Simulation summary

crystal & symmetry & system & measured & method & remark & result \\
\hline
B$_3$AlN$_4$ & P3m1, #156 & (11-20) facet, 6.7 Å film & - & HSE06@PBE & - & calculated smallest direct gap 3.519 eV \\
aluminum nitride & F-43m, #216 & (110) facet, 6.2 Å film & AlN (P63mc): electron affinity 1.9 eV & DFT (PBE) & - & electron affinity 3.13 eV \\
B2 RhMn & - & (110) facet, 8.4 Å film & - & SevenNet-0 (machine-learned potential) & - & surface energy 1.53 J/m2 \\
V6O7F5 & Amm2 & - & - & DFT (PBEsol) & - & lattice constant a 8.721 Å; lattice constant b 6.330 Å; lattice constant c 6.835 Å \\
β-Ge3N4 & P63/m & - & Ge3N4 (phase not stated): formation enthalpy -15.1 kcal/mol (298 K) & r2SCAN meta-GGA & - & formation energy -0.16 eV/atom \\
silica & Cc, #9 & (010) facet, 13.2 Å film & bulk SiO2 (phase not stated): band gap 9.0 eV (indirect) & DFT (PBE) & - & calculated band gap 1.55 eV \\
PbO-type iron telluride & - & ultrathin sheet, 2 layers & - & PBE+D3(BJ) & - & mean distance to the nearest neighbour 2.553 Å; height between the outermost atoms 10.09 Å; mean spacing of the layers 6.379 Å \\
Co$_2$MoTa & Pmmm, #47 & (110) facet, 6.5 Å film & - & DFT (PBE) & doubtful: it includes the strain energy of another functional's geometry & surface energy 2.70 J/m2 \\
ordered Li$_3$Sb$_{0.5}$As$_{0.5}$ & R-3m, #166 & neutral Sb vacancy defect (Vac$_\text{Sb}$), 32-atom cell, from the pure elements & - & MACE-MPA-0 (machine-learned potential) & - & formation energy 3.40 eV \\
cubic double perovskite TaScSr$_2$O$_6$ & - & - & - & DFT (PBEsol) & - & static dielectric constant 147.1 \\
zirconium trichloride & P6$_3$/mcm, #193 & Ta substitutional on Zr (Ta$_\text{Zr}$), 1 in 6 & - & vdW-DF & doubtful: it includes the strain energy of another functional's geometry & substitution energy 3.10 eV \\
In8AlGa3P12 & P1 & - & - & PET-OMAD-S (machine-learned potential) & - & shear modulus (Hill average) 33.21 GPa; Young's modulus (Hill average) 85.87 GPa; highest zone-centre vibration of the computed cell 412.1 cm⁻¹; energy of mixing from In2GaP3 and In2AlP3 in the Cm structure 0.169 meV/atom; Poisson's ratio (Hill average) 0.293; Vickers hardness (empirical estimate) 5.014 GPa \\
2H-tungsten diselenide & P6$_3$/mmc, #194 & neutral Li at an interstitial site (Li$_\text{i}$), 24-atom cell, Se-rich & - & PET-OMat-S (machine-learned potential) & doubtful: it includes the strain energy of another functional's geometry & formation energy -0.31 eV \\
InAl$_6$GeP$_6$As$_2$ & P1, #1 & middle pair & - & CHGNet 0.3.0 (machine-learned potential) & - & interaction energy of the pair (negative for attraction) 0.005 eV \\
Cd2Hg2SeTe3 & P3m1 & (11-20) surface, 6.8 Å film & - & DFT (PBEsol) & - & mean distance to the nearest neighbour 2.712 Å; distance between the film's outermost nuclei 5.020 Å; shortest distance between two atoms 2.587 Å \\
Al$_3$CuNi & P3m1, #156 & - & - & EAM (force field) & - & volume 15.9 Å³/atom \\
Al$_8$Nb$_3$ & C2/m, #12 & - & - & DFT (PBE) & - & lattice constant a 9.525 Å; lattice constant b 3.830 Å; lattice constant c 10.04 Å \\
Zr2Sn2S7Se & P3m1 & Sb substituting for Sn (site 1 of 2), 16.7% Sb & - & HSEsol & doubtful: the step to a band edge, which was taken from another method's bands, may not hold here & calculated gap between filled and empty levels 0.000 eV \\
InGa2As3 & Imm2 & (100) surface, 4.1 Å film & - & SevenNet-0 (machine-learned potential) & - & surface energy 0.38 J/m2 \\
SnPb$_2$Cs$_4$GeI$_{12}$ & Pm, #6 & - & - & DFT-LDA & - & electron effective mass 0.49 m_e \\
AlInSbAs & P3m1, #156 & (11-20) facet, 10.9 Å film & - & vdW-DF-C09 & - & calculated smallest direct gap 0.825 eV \\
AlGa$_2$YN$_4$ & Pm, #6 & - & - & MACE-MPA-0 (machine-learned potential) & - & volume 12.9 Å³/atom \\
Mg$_4$AsCl$_5$ & P31m, #157 & - & - & PBE+D3(BJ) & - & calculated widest gap near the Fermi level 2.596 eV; calculated gap between filled and empty levels 2.596 eV \\
In$_3$Ni$_2$ & P-3m1, #164 & neutral Ni vacancy defect (Vac$_\text{Ni}$), 30-atom cell & - & DFT (PBE) & - & density of states within about 0.4 eV of the Fermi level 0.365 states/eV per atom \\
A15 triniobium aluminide & - & - & formation enthalpy -77 kJ/mol (powder, 298 K, Knudsen effusion vapour pressure) & SCAN & doubtful: it includes the strain energy of another functional's geometry & formation energy -0.23 eV/atom \\
TaYBr$_4$Cl$_4$ & P2, #3 & - & - & DFT-LDA & - & formation energy -1.73 eV/atom \\
Al$_2$GaAsSb$_2$ & Imm2, #44 & (010) facet, 12.7 Å film & - & DFT (PBE) & doubtful: it includes the strain energy of another functional's geometry & surface energy 0.56 J/m2 \\
Pt3PdGeSi3 & Pm & Ga substituting for Si (next to 2 Ge, 1 Pd and 5 Pt), 16.7% Ga & - & rev-vdW-DF2 & - & density of states within about 0.4 eV of the Fermi level 0.232 states/eV per atom \\
SnNi$_2$Sc$_2$ & P4/mbm, #127 & (100) facet, 7.0 Å film & - & DFT-LDA & - & density of states within about 0.2 eV of the Fermi level 0.724 states/eV per atom \\
fcc platinum & - & - & volume 15.09 Å³/atom (diffraction) & revPBE & - & volume 15.8 Å³/atom \\
ordered Sn$_{0.125}$Si$_{0.375}$Ge$_{0.5}$ & Pmm2, #25 & - & - & GFN1-xTB (tight binding) & - & calculated gap between filled and empty levels 0.167 eV \\
HgPbTe$_2$ & R3m, #160 & ultrathin sheet, 3 layers & - & r²SCAN+D3(BJ) & - & hole mass (harmonic mean over directions) 0.568 m_e \\